Computed values

formula	symmetry	case	functional	remark	result	measured
TeSe	P3_221	ε_biax = -1.6% in the (0001) plane	PET-OMat-S+D3(BJ) (machine-learned potential)	-	cell volume per atom 27.8 Å3/atom	-
ScLaSi2O7	C2	-	PBE0	-	calculated electronic band gap 7.43 eV	-
GdBi2O4I	P4/mmm	pressurized to 2 GPa	DFT (PBEsol)	-	volumetric change -2.823 %	-
ordered Cd0.5Zn0.5Se	P3m1	-	PET-OMat-S (machine-learned potential)	without LO-TO splitting	highest-frequency Γ mode without LO–TO splitting 195 1/cm	-
Bi2FeAlO6	R3	-1.5% uniaxial strain along [0001]	DFT (PBEsol)	not the ground state	lattice parameter along the a axis 5.487 Å; c-axis length 13.35 Å; density ρ 8.538 g/cm^3; avg. NN distance r_NN 1.999 Å; shortest Al–X distance (X in the first shell) 1.885 Å; longest Al–X distance (X = first-shell neighbor) 1.964 Å	-
ordered Cd0.25Zn0.75S0.25Se0.75	R3m	uniaxial strain ∥ [1-100]: +2%	DFT-LDA	-	calculated E_g (direct) 1.028 eV	-
tungsten chromium phosphide (WCrP4)	Cm	keeping the WReP4 lattice	DFT (PBE)	-	N(E) within ~0.2 eV of E_F 0.227 states/eV per atom	-
thorium germanide (Th3Ge2)	P4/mbm	-	WC	-	N(E) within ~0.2 eV of E_F 0.905 states/eV per atom	-
ordered Mg0.75Cd0.25GeO2	Pm	-	r²SCAN+rVV10	-	calculated electronic band gap 1.74 eV	-
Al2AsN	P4/mmm	-4.5% uniaxial strain along [100]	PBE+D3(BJ)	-	lowest ω_opt(Γ) (< 0 if imaginary) -330.7 1/cm	-
Hf3Ti2WN6	Pm	-	DFT (PBEsol)	-	E_f -1.66 eV/atom	-
Li2AgHF2	P-3m1	ε_biax = -3% in the (0001) plane	DFT (PBEsol)	-	energy relative to the unstrained structure 8.730 meV/atom; mean biaxial stress (tension positive) -4.399 GPa	-
silver gold sulfide (AgAuS)	Cmcm	-	DFT (PBEsol)	-	cell volume per atom 19.9 Å3/atom	-
ordered SnSe1.25S0.75	Cm	uniaxial strain ∥ [001]: +1.5%	PBE+D3(BJ)	doubtful	orientationally averaged electronic relative permittivity ε_r,∞ 10.40; direction-averaged n(0) 3.226	-
SnSiGeO6	P1	ε_biax = -1.5% in the (001) plane	rigid-ion Morse (force field)	-	cell volume per atom 15.7 Å3/atom	-
Mn2Ni	I4/mmm	-	MEAM (force field)	not the ground state	elastic stiffness constant C44 61.60 GPa; ν (Hill average) 0.345; polycrystalline longitudinal sound velocity 5.276 km s⁻¹; aggregate shear-wave velocity V_S 2.566 km s⁻¹; Debye characteristic temperature from elastic data 375.0 K	-
ordered Sn0.125Si0.875	P3m1	-	r²SCAN+rVV10	-	N(E) within ~0.2 eV of E_F 0.068 states/eV per atom	-
ordered Hg0.25Mg0.75S0.5Se0.5	P3m1	-	DFT (PBEsol)	-	directionally averaged hole effective mass (harmonic mean) 0.377 m0; Hill shear modulus 15.66 GPa; Young's modulus (Voigt–Reuss–Hill average) 42.78 GPa; elastic stiffness constant C11 76.17 GPa; elastic stiffness constant C12 46.25 GPa	-
tantalum vanadium oxide (TaVO5)	Pm	-	HSEsol	-	calculated electronic band gap 1.71 eV	-
hafnium platinum selenide (HfPt2Se6)	C2/m	-	PBE+D3(BJ)	-	calculated E_g (direct) 0.613 eV	-
ordered KTa0.5Nb0.5O3	P4mm	uniaxial strain ∥ [100]: -1.5%	optB88-vdW	-	effective mass of electrons 0.41 m0	-
K2ThF6	P-62m	-	HSE06 hybrid DFT	-	calculated electronic band gap 8.99 eV	-
CdGeBr6	R3	-	PET-OMAD-S+D3(BJ) (machine-learned potential)	-	lowest ω_opt(Γ) (< 0 if imaginary) 45.92 1/cm	-
ordered Sn0.5Si0.5C	P-6m2	-	r²SCAN+rVV10	-	elastic stiffness constant C33 28.27 GPa; elastic stiffness constant C44 7.03 GPa; ν (Hill average) 0.291	-
calcium iron cobalt arsenide (CaFeCoAs2)	I-4m2	-	PET-OMat-S (machine-learned potential)	-	cell volume per atom 16.7 Å3/atom	-
Sc3PbC	Pm-3m	+1.5% biaxial strain in the (001) plane	DFT (PBE)	-	density ρ 6.052 g/cm^3; avg. NN distance r_NN 2.481 Å; shortest Sc–X distance (X in the first shell) 2.267 Å; longest Sc–X distance (X = first-shell neighbor) 2.314 Å; out-of-plane strain normal to (001) -0.573 %	-
magnesium hafnium osmium carbide (MgHfOs2C4)	P4mm	-	DFT (PBE)	-	E_f 0.36 eV/atom	-
ordered GeZr0.5Ti0.5O3	P4mm	-	MACE-MPA-0 (machine-learned potential)	without LO-TO splitting	highest-frequency Γ mode without LO–TO splitting 846 1/cm	-
NiAs-type magnesium telluride	P6_3/mmc	ε_biax = -1% in the (10-10) plane	GW (G0W0@PBE)	-	calculated E_g (direct) 2.991 eV	unstrained MgTe (F-43m): band gap 3.67 eV (2 K)
scandium indium nitride (Sc2InN3)	I4/mmm	-	GW (G0W0@PBEsol)	-	calculated E_g (direct) 1.639 eV	-
MgAg2Al intermetallic	Fm-3m	-	PET-OMat-S (machine-learned potential)	without LO-TO splitting	highest-frequency Γ mode without LO–TO splitting 232 1/cm	-
BiSbSeTe2	-	sheet	PW91	doubtful	electron affinity 5.05 eV	-